Calculated properties

crystal  space group  system  theory  remark  formation energy [eV per atom]  measured
NaAu3  Fm-3m, no. 225  -  PET-OMat-S (machine-learned potential)  -  -0.2  -
rhombohedral LaAlO3  R-3c, no. 167  -  LDA  -  -3.7  formation enthalpy -3588 kJ/mol for La2Al2O6 (298 K)
TiVRuC  P-3m1, no. 164  -  PBEsol  -  -0.5  -
beta-Li3PO4  -  -  PBE  -  -2.4  formation enthalpy -2096 kJ/mol (powder, 298.15 K, evaluated thermochemical data)
Cs3AgO  P63/mmc, no. 194  -  MACE-MPA-0 (machine-learned potential)  -  -0.7  -
Cd5S3SeTe  R3m, no. 160  -  PET-OMat-S (machine-learned potential)  -  -0.6  -
Lu2Co3Ru3B4  Cmmm, no. 65  -  MACE-MPA-0 (machine-learned potential)  -  -0.5  -
W2TeCrO12  Pm, no. 6  -  PBE  -  -1.6  -
Ga4AlAs4Sb  Imm2, no. 44  -  PBE  -  -0.3  -
InGaAlSb2As  Pm, no. 6  -  r2SCAN  -  -0.3  -
BN  P-6m2  -  SevenNet-0 (machine-learned potential)  doubtful: it includes the strain energy of another functional's geometry  -1.3  BN (hexagonal (graphite-like), P63/mmc): formation enthalpy -254 kJ/mol
BaAg2S2  P-3m1, no. 164  -  PBE+D3  -  -1.0  -
WC  Cmcm  -  PET-OMAD-S (machine-learned potential)  -  0.3  WC (simple hexagonal metal sublattice, P-6m2): formation enthalpy -41 kJ/mol (298 K)
MgZn3Sn2O8  Pm, no. 6  -  r2SCAN  doubtful: it includes the strain energy of another functional's geometry  -1.9  -
AlGa3As4  Cm, no. 8  -  LDA  -  -0.3  -
Nb3VC2N2  P3m1, no. 156  -  PBE  doubtful: it includes the strain energy of another functional's geometry  -0.7  -
PdNb2S6  -  2D sheet  PBE  -  -0.8  -
Al2NP  R3m, no. 160  -  PET-OMat-S (machine-learned potential)  -  -0.7  -
BaSrHf2Pt4Bi4  R3m, no. 160  -  PBEsol  -  -0.7  -
Y2PBr2Cl  P4/mmm, no. 123  -  PBEsol  -  -1.7  -
B1 PbSe  -  -  PBEsol  -  -0.5  formation enthalpy -103.2 kJ/mol (clausthalite, 298 K)
SnSiO4  Immm  -  PBE  -  -2.0  -
HfTiO4  P21/c, no. 14  -  PBE  -  -3.3  HfTiO4 (orthorhombic alpha-PbO2 type, disordered, Pbcn): formation enthalpy -2034 kJ/mol (powder, 298 K, oxide-melt solution calorimetry with tabulated oxide enthalpies)
ScGaAl2O6  Pm, no. 6  -  vdW-DF-cx  doubtful: it includes the strain energy of another functional's geometry  -3.0  -